Calculations on Sn4GeSi3 in Pmm2 with GFN1-xTB (tight binding) yield an atomic volume of 27.5 Å3/atom.
With r²SCAN, we obtain for 4H-carbon an atomic volume of 5.7 Å3/atom. Measurements on C (Fd-3m) find a volume of 5.67 Å³/atom (293 K, diffraction).
With r²SCAN, we obtain for CoWP in Pnma, no. 62 (-0.5% [010] uniaxial strain) an atomic volume of 11.9 Å3/atom.
With GGA-PBE, we obtain for Ga5P3As2 in R3m an atomic volume of 22.0 Å3/atom.
Calculations on ordered Ga₁.₅Al₀.₅O₃ in Cm, no. 8 (-0.75% [001] uniaxial strain) with GGA-PBE yield an atomic volume of 10.7 Å3/atom.
With PET-MAD-S 1.6 (machine-learned potential), we obtain for GaSb (gallium antimonide) in P4/mmm, no. 123 an atomic volume of 24.0 Å3/atom.
Calculations on W₂MoSi₆ in C222, no. 21 (-0.5% [001] uniaxial strain) with CHGNet 0.3.0 (machine-learned potential) yield an atomic volume of 13.6 Å3/atom.
With GGA-PBEsol, we obtain for InScB4N6 in P3m1 an atomic volume of 8.5 Å3/atom.
Calculations on ThBi2 in P4/nmm with PET-OMat-S (machine-learned potential) yield an atomic volume of 32.5 Å3/atom. In the lab, it shows a volume of 31.27 Å³/atom (diffraction).
With PET-OMAD-S (machine-learned potential), we obtain for TiS in P63/mmc (+1.5% biaxial strain in the (0001) plane) an atomic volume of 14.5 Å3/atom. As measured, unstrained TiS (P63/mmc) has a volume of 15.18 Å³/atom (diffraction).
With GGA-PBEsol, we obtain for LuNbO₄ (lutetium niobate) in Cmmm, no. 65 an atomic volume of 12.7 Å3/atom.
With GGA-PBEsol, we obtain for spinel MnRh₂O₄ an atomic volume of 11.2 Å3/atom.
Calculations on TaReSe₄ in P2/m, no. 10 with rev-vdW-DF2 yield an atomic volume of 20.9 Å3/atom.
Calculations on PtNiSi in F-43m (-3% biaxial strain in the (110) plane) with SevenNet-0 (machine-learned potential) yield an atomic volume of 13.9 Å3/atom.
With GFN1-xTB (tight binding), we obtain for ordered Al₀.₇₅Ga₀.₂₅As in P3m1, no. 156 an atomic volume of 22.2 Å3/atom.
With PET-MAD-S 1.6 (machine-learned potential), we obtain for IrCoNiSi₆ in I4mm, no. 107 (biaxial ε_∥ = -3%, (001) plane) an atomic volume of 13.3 Å3/atom.
With PET-OMAD-S (machine-learned potential), we obtain for Li2SrTa2S7 in I4/mmm (at 4 GPa) an atomic volume of 18.2 Å3/atom.
Calculations on ordered W₀.₇₅Mo₀.₂₅O₃ in I4mm, no. 107 (-0.8% [110] uniaxial strain) with PET-OMAD-S (machine-learned potential) yield an atomic volume of 13.9 Å3/atom.
Calculations on stannite Cu₂HgGeS₄ in I4̄2m, no. 121 (biaxial ε_∥ = -1%, (001) plane) with GGA-PBEsol yield an atomic volume of 19.4 Å3/atom. Experiment gives unstrained Cu2HgGeS4 (I-42m) a volume of 19.84 Å³/atom (diffraction).
With GGA-PBE, we obtain for Pb₂SnHfO₆ in R3m, no. 160 an atomic volume of 14.5 Å3/atom.
Calculations on MoReS₄ in C2/m, no. 12 (+2% [001] uniaxial strain) with PBE+D3(BJ) yield an atomic volume of 17.2 Å3/atom.
Calculations on Sn₂ZrHfO₆ in R3m, no. 160 with GGA-PBEsol yield an atomic volume of 14.3 Å3/atom.
Calculations on GeHf₂O₆ in C2, no. 5 with MACE-MPA-0 (machine-learned potential) yield an atomic volume of 17.4 Å3/atom.
With optB86b-vdW, we obtain for ordered In₀.₇₅Ga₀.₂₅ in Cmmm, no. 65 an atomic volume of 24.6 Å3/atom.
With r²SCAN, we obtain for BaAlPb in P-6m2 an atomic volume of 33.8 Å3/atom.
With PET-MAD-S 1.6 (machine-learned potential), we obtain for InGaNAs in Cm, no. 8 an atomic volume of 19.0 Å3/atom.
Calculations on HfTiVN3 in I4mm (-1% biaxial strain in the (001) plane) with GGA-PBEsol yield an atomic volume of 9.7 Å3/atom.
With PET-OMAD-S (machine-learned potential), we obtain for Hf₂Rh₃Zn₃ in P4mm, no. 99 (biaxial ε_∥ = +1.5%, (001) plane) an atomic volume of 15.5 Å3/atom.
With GGA-PBE, we obtain for spinel magnesium thioaluminate an atomic volume of 19.3 Å3/atom. Experimentally, MgAl2S4 (Pnma) has a volume of 19.10 Å³/atom (diffraction).
With PW91, we obtain for wurtzite gallium nitride in P6₃mc, no. 186 (under 4 GPa pressure) an atomic volume of 11.9 Å3/atom. In the lab, GaN (P63mc) at ambient pressure shows a volume of 11.52 Å³/atom (diffraction).
With GFN1-xTB (tight binding), we obtain for Co₂Si (dicobalt silicide) in P6₃/mmc, no. 194 (under 10 GPa pressure) an atomic volume of 10.5 Å3/atom. Measurements on Co2Si (Pnma) at ambient pressure find a volume of 10.89 Å³/atom (diffraction).
With GGA-PBEsol, we obtain for ZrRu₂N₃ in P3̄m1, no. 164 an atomic volume of 10.1 Å3/atom.